Simulation summary

| Crystal | Symmetry | Functional | Result | expt. |
|---|---|---|---|---|
| CaSiN2 | No. 64 | DFT-r2SCAN | cell volume per atom 13 A^3/atom | CaSiN2 (Pbca): volume 12.11 Å³/atom (150 K, diffraction) |
| BeCdSe2 | No. 31 | DFT-HSE06 | theoretical minimum direct band gap 2.418 eV | - |